crystal & space group & case & method & remark & ω$_{max}$(Γ) [1/cm] & experiment \\
\hline
Sc$_{2}$Ru$_{3}$Pd$_{3}$C$_{2}$ & P$\bar{4}$m2 & - & PET-OMat-S (machine-learned potential) & without LO-TO splitting & 599 & - \\
CaF2-type cobalt disilicide & - & - & DFT-LDA & without LO-TO splitting & 354 & - \\
KLiBi$_{2}$O$_{6}$ & R32 & in the unit cell of KLiNb$_{2}$O$_{6}$ & SevenNet-l3i5 (machine-learned potential) & without LO-TO splitting & 743 & - \\
Cs$_{2}$FCl & R$\bar{3}$m & - & GGA-PBEsol & without LO-TO splitting & 173 & - \\
zinc-blende InP & F-43m & - & GGA-PBEsol & without LO-TO splitting & 296 & highest zone-centre phonon = 302 cm⁻¹ (zinc blende, confocal micro-Raman) \\
Sr$_{2}$ZrTiO$_{6}$ & P4/mmm & under 5 GPa pressure & PET-OMat-S (machine-learned potential) & without LO-TO splitting & 833 & - \\
ZrSiC2 & P3m1 & - & GGA-PBE & without LO-TO splitting & 792 & - \\
cubic lithium bismuthide & - & [111] axis strained uniaxially by -2.25% & GGA-PBEsol & without LO-TO splitting & 351 & - \\
Fe2CoPt2Ni3 & Pmm2 & - & EAM (force field) & without LO-TO splitting & 289 & - \\
YGaS$_{2}$H$_{2}$ & Pmm2 & - & PET-MAD-S 1.6 (machine-learned potential) & without LO-TO splitting & 1279 & - \\
iron(II) selenide & - & two-dimensional (2D) nanosheet & DFT-LDA & doubtful; without LO-TO splitting & 358 & - \\
Cd2SeTe & P-4m2 & +1% biaxial strain in the (001) plane & PET-MAD-S 1.6 (machine-learned potential) & without LO-TO splitting & 159 & - \\
TiAsCl & P3m1 & - & DFT-LDA & without LO-TO splitting & 326 & - \\
zinc-blende SiGe & - & - & DFT-LDA & without LO-TO splitting & 412 & Si0.5Ge0.5 (diamond-type random alloy, Fd-3m): highest zone-centre phonon = 490 cm⁻¹ (film, 300 K, Raman scattering) \\
hafnia & P4$_{2}$/nmc & under +4.5% shear between [100] and [001] & GGA-PBE & without LO-TO splitting & 664 & unstrained HfO2 (monoclinic, P21/c): highest zone-centre phonon = 774 cm⁻¹ (highest Raman-active mode, Raman spectroscopy) \\
rutile (titanium dioxide) & - & biaxially strained by -1.5% in the (001) plane & r²SCAN & without LO-TO splitting & 840 & unstrained TiO2 (rutile, P42/mnm): highest zone-centre phonon = 826 cm⁻¹ (B2g, highest Raman-active mode) \\